Computed values

lanthanum nickel platinum oxide (La2NiPtO6) (space group P21/c, No. 14) (gap: own) was studied in r2SCAN, with independent particles, where its absorber thickness for OD = 3 at λ = 193 nm equals 101 nm, its thin-film refractive index (n) at λ = 193 nm equals 2.49 and its thin-film extinction coefficient (k) at λ = 193 nm equals 1.03.
HoNiSb2 (space group P4/nmm) was studied in r²SCAN, where its imaginary part of the interband dielectric function averaged over 800–2500 nm equals 38.3, its volume-normalized absorption cross-section of a small spherical particle in water, averaged over λ = 700–1350 nm equals 6.1 μm² per μm³ and its volume-normalized absorption cross-section of a small spherical particle in water, averaged over λ = 400–700 nm equals 17.6 μm² per μm³.
silver magnesium gallium sulfide (AgMg2GaS4) (space group Pmn21, No. 31) was studied in r²SCAN, where its cell volume per atom equals 22 Å³ per atom.
Within rev-vdW-DF2, ilmenite-type cadmium metagermanate is found to have a cell volume per atom of 12 Å³ per atom. Experiment gives CdGeO3 (C2/c) a volume of 12.98 Å³/atom (diffraction).
Within r2SCAN+rVV10, ordered CuGa0.5Al0.5Te2 (space group I-4, No. 82) is found to have a crystallographic density D_x of 5.64 g/cm^3, an energy relative to competing phases of 1 meV atom⁻¹ and a cohesive energy of the solid of 3.47 eV/atom.
lanthanum nickel oxide (La2Ni2O5) (space group C2/c, No. 15) was studied in r2SCAN+U, where its crystallographic density D_x equals 6.89 g/cm^3 and its energy relative to competing phases equals 92 meV atom⁻¹.
Within HSE06 with spin-orbit coupling, Ge2Te3 (space group P-31m, No. 162) is found to have a HSE06+SOC band gap of 0.00 eV and a HSE06 topological band gap of 0.00 eV.
Within r2SCAN+U, Ca2Cu(PO4)2 (space group P-1, No. 2) is found to have a maximum local magnetic moment of 0.72 μ_B, a saturation magnetization of 0.00 T and an energetic preference for ferromagnetism over the lowest-lying alternative ordering of -10 meV per magnetic atom.
the Dy-Hg compound Dy2Hg3 (space group I4/mmm, No. 139) was studied in anisotropic Eliashberg theory in r2SCAN, where its anisotropic Eliashberg T_c (r2SCAN) equals 0.3 K.
calcium lanthanum oxide (Ca2La2O5) (space group Cmce, No. 64) was studied in HSE, where its calculated direct band gap equals 4.98 eV, its calculated E_gap with SO coupling equals 4.95 eV, its crystallographic density D_x equals 5.48 g/cm^3 and its energy relative to competing phases equals 159 meV atom⁻¹.
the Pa-In compound PaIn (space group P4/mmm, No. 123) was studied in LDA, where its formation enthalpy equals -0.1 eV/atom.
the Ca-Cu-In compound CaCu4In (space group F-43m, No. 216) was studied in GGA-PBEsol, where its net magnetization equals 0.0 μB/atom.
Within r²SCAN, the (116) surface of YPd7As2 (space group I4/mmm) is found to have a work function φ of 4.6 eV.
CaTa4O11 (space group P6322) was studied in r²SCAN, where its crystallographic density D_x equals 7.58 g/cm^3, its energy relative to competing phases equals -13 meV atom⁻¹ and its cohesive energy of the solid equals 7.29 eV/atom. Experiment gives it a density of 7.58 g/cm³ (directly measured density).
Ti3Ag (space group P4/nmm) was studied in r²SCAN, where its transport spin polarisation P_t (negative for minority spin) equals 0.00 %, its minimum plasma energy ħω_p over all directions equals 2.83 eV, its largest principal plasma frequency equals 3.93 eV, its bulk resistivity times mean free path, ρ_0λ equals 12.3 10⁻¹⁶ Ω m², its ρ_0λ along the optimal transport axis equals 10.3 10⁻¹⁶ Ω m² and its ρλ along the worst axis equals 20.3 10⁻¹⁶ Ω m².
Within Boltzmann equation in r2SCAN, with O's mass set to 60, barium lutetium oxide (BaLu2O4) (space group Pnma, No. 62) (temperature: 300, grain: 20, mass of: O, mass: 60.0) is found to have a share of κ_lat due to interband phonon tunnelling at 300 K (r2SCAN, Boltzmann equation, mass substitution on one element) of 9.00 %, a r2SCAN BTE 4ph share of heat-carrying phonon scattering at T = 300 K with mass substitution on one element of 5.5 %, a Λ_50 at 300 K (phonon BTE, r2SCAN, mass of one element changed) of 21.6 nm, a lattice thermal conductivity along the a axis at 300 K from the Boltzmann transport equation in r2SCAN with the atomic mass of one element changed of 3.16 W m⁻¹ K⁻¹, a κ_l,b (300 K, BTE, r2SCAN, mass substitution on one element) of 6.56 W m⁻¹ K⁻¹ and a phonon thermal conductivity in the c direction at 300 K from the BTE with r2SCAN force constants and one element assigned a different mass of 2.83 W m⁻¹ K⁻¹.
Cr3BO6 (space group Pnma, No. 62) was studied in HSE, where its calculated direct band gap equals 4.26 eV.
Nd3AlO6 (space group Cmc21) was studied in r²SCAN, where its crystallographic density D_x equals 6.28 g/cm^3.
the Pd-Ga-Sn compound Pd4GaSn (space group Pnma, No. 62) was studied in r²SCAN, where its root-mean-square Fermi speed ⟨v_F²⟩^(1/2) equals 6.71 10⁵ m/s, its plasma frequency along the a axis equals 4.82 eV, its plasma frequency along the b axis equals 5.38 eV and its ω_p (E ∥ c) equals 4.42 eV.
Within a photodiode's simulation (drift-diffusion, with HSE06's gap and AMSET on r2SCAN's bands), ordered Sr0.8Ca0.2O (space group I4/m, No. 87) (wavelength: 266, thickness: 2000, diameter: 50, bias: 3, gap: HSE06, bands: semilocal) (remark: for evenly absorbed light, since the calculation absorbs none) is found to have a PD bandwidth of 0.70 GHz and a photocurrent density at saturation of 293.5 A/cm².
Within r2SCAN+DMFT at 600 K with a fixed double counting, paramagnetic, from the conductivity under 0.5 eV, niobium iron boride (NbFeB) (space group P-62m, No. 189) is found to have an effective plasma frequency ω_p from the DMFT optical spectral weight below 0.5 eV of 3.53 eV.
Within r²SCAN, cobalt indium oxide (Co4InO8) (space group F-43m, No. 216) is found to have a calculated VBM–CBM gap of 0.0 eV.
Within G0W0@r2SCAN, Mg4Pt2Cd (space group R-3m) is found to have a τ_e at 2 eV (G₀W₀) of 7.2 fs, an electron λ_inel (2 eV, G₀W₀) of 7.3 nm, an electron λ_inel (5 eV, G₀W₀) of 1.86 nm, a quasihole lifetime at 2 eV from one-shot GW of 7.7 fs and a hole IMFP at 2 eV (G0W0) of 4.4 nm.
Within Eliashberg theory (on r2SCAN's linear response, with PBEsol's spin-orbit correction), YTaRu2 (space group Fm-3m) is found to have a Sommerfeld constant from r2SCAN with any spin-orbit coupling correction included of 1.43 mJ/(mol K²), a T_c (anisotropic Eliashberg, r2SCAN, any SOC correction included) of 0.0 K, an electron-phonon coupling strength of 0.096, a superconducting critical temperature T_c (isotropic Migdal–Eliashberg, r2SCAN, with any spin–orbit coupling correction) of 0.0 K, a r2SCAN λ⟨ω²⟩ with spin-orbit correction where applied of 34 meV² and an ω_log of 16.5 meV.
rubidium thorium fluoride (RbThF5) (space group C2/c, No. 15) was studied in r²SCAN, where its calculated VBM–CBM gap equals 7.4 eV.
Within r²SCAN, LaHf3N4 (space group P63/mmc) is found to have a transport spin polarisation P_t (negative for minority spin) of 0.00 %, a minimum plasma energy ħω_p over all directions of 4.75 eV, a largest principal plasma frequency of 5.74 eV, a bulk resistivity times mean free path, ρ_0λ of 13.5 10⁻¹⁶ Ω m², a ρ_0λ along the optimal transport axis of 10.4 10⁻¹⁶ Ω m² and a ρλ along the worst axis of 15.8 10⁻¹⁶ Ω m².
Within GGA-PBEsol, zirconium tantalum carbide (ZrTaC2) (space group R-3m, No. 166) is found to have a net magnetization of 0.0 μB/atom.
Within PBEsol, with independent particles, the Ba-In-Ga compound Ba8In2Ga (space group P-1, No. 2) (gap: HSE06, wavelength: 193, period: 100, width: 30, height: 150) is found to have a thin-film refractive index (n) at λ = 193 nm of 0.52 and a thin-film extinction coefficient (k) at λ = 193 nm of 1.11.
The (11-20) facet of Li-Sc-Rh compound LiSc3Rh4 (space group R-3m, No. 166) was studied in r²SCAN, where its work function φ equals 3.9 eV.
Within G0W0@PBEsol, TaCoP (space group Pnma) is found to have a G0W0/PBEsol hot-electron lifetime at 2 eV of 6.1 fs, a hot-electron inelastic scattering length at 2 eV by G0W0 starting from PBEsol of 1.5 nm, a hot-electron inelastic scattering length at 5 eV by G0W0 starting from PBEsol of 0.7 nm, a quasihole lifetime at 2 eV from one-shot GW on top of PBEsol of 4.1 fs and a hole inelastic mean free path at 2 eV (G0W0 on top of PBEsol) of 0.6 nm.
Within r2SCANh, Nd2Sn2O7 (space group Fd-3m) (remark: without LO-TO splitting) is found to have an ω_max(Γ) of 725 cm^-1. In experiments on it, the highest zone-centre phonon is 720 cm⁻¹ (Raman).
Within r2SCAN+rVV10, cesium hafnium sulfide (Cs2HfS3) (space group Cmcm, No. 63) is found to have a bulk modulus of 28 GPa.